First-principles data

Within DFT-LDA, ordered Sn0.5Ge0.5O [Cmc21, No. 36] is found to have a theoretical minimum direct energy gap of 2.058 eV.
ordered GaSe0.625S0.375 [P3m1, No. 156] ((0001) biaxial strain, ε = -1%) was studied in HSE06@PBE, where its theoretical minimum direct energy gap equals 2.173 eV.
Al3V3N8 [Pm, No. 6] ((100) biaxial strain, ε = +1%) was studied in r2SCAN meta-GGA, where its theoretical minimum direct energy gap equals 0.803 eV.
SiSe2 [P-3m1, No. 164] was studied in HSE06 hybrid DFT, where its theoretical minimum direct energy gap equals 1.808 eV.
Mg2SnGeO6 [R3, No. 146] (under 8 GPa) was studied in PBE0@PBE, where its theoretical minimum direct energy gap equals 6.133 eV.
SrC2N2S2 [C2/c] (-2% biaxial strain in the (001) plane) was studied in HSE06@PBE, where its theoretical minimum direct energy gap equals 5.054 eV.
ordered MoSe1.5Te0.5 [P3m1, No. 156] was studied in HSE06@PBE, where its theoretical minimum direct energy gap equals 1.539 eV. In experiments on MoSe1.5Te0.5 (alloy, P63/mmc), the optical gap is 1.42 eV (1 layer, photoluminescence peak).
Within revPBE, AlNbO4 [I41/a, No. 88] is found to have a theoretical minimum direct energy gap of 3.085 eV.
HfZrO4 [Pban] (+2% biaxial strain in the (100) plane) was studied in DFT-LDA, where its theoretical minimum direct energy gap equals 4.133 eV.
In2AlAs3 [Imm2] (on the lattice of In2GaAs3) was studied in DFT (PBEsol), where its theoretical minimum direct energy gap equals 0.276 eV.
ZrSi2O6 [C222, No. 21] ((001) biaxial strain, ε = +2.4%) was studied in HSE06@PBE, where its theoretical minimum direct energy gap equals 6.982 eV.
Within PBE0, Ba2SnTiO6 [Fm-3m, No. 225] ((001) biaxial strain, ε = -2%) is found to have a theoretical minimum direct energy gap of 5.232 eV.